DFT results

We ran optPBE-vdW on ordered Cd0.5Zn0.5Te (space group P3m1, No. 156) and found that its V/N is 33 Å³/atom.
We ran HSE06+D3(BJ) on HfTa2Pt2S10 (space group C2/m) (+0.75% biaxial strain in the (100) plane) and found that its V/N is 19 Å³/atom.
We ran DFT (LDA) on HgSe (space group Pnma, No. 62) and found that its V/N is 25 Å³/atom. When HgSe (F-43m) is measured, the volume is 28.15 Å³/atom (diffraction).
We ran DFT-PBEsol on pyrochlore V2Lu2O7 (at 6 GPa) and found that its V/N is 11 Å³/atom.
We ran DFT-HSE06 on K2Te (space group Fm-3m, No. 225) (under uniaxial strain of +4.5% in the [001] direction) and found that its V/N is 47 Å³/atom. Measurements on unstrained K2Te (Fm-3m) find a volume of 45.15 Å³/atom (diffraction).
We ran PET-MAD-S 1.6 (machine-learned potential) on TiSi3O8 (space group Cmmm, No. 65) and found that its V/N is 8 Å³/atom.
We ran DFT-r2SCAN on AgCaAsO4 (space group I-4) and found that its V/N is 17 Å³/atom.
We ran r²SCAN+SOC on Sc3S2 (space group R-3m, No. 166) and found that its V/N is 20 Å³/atom.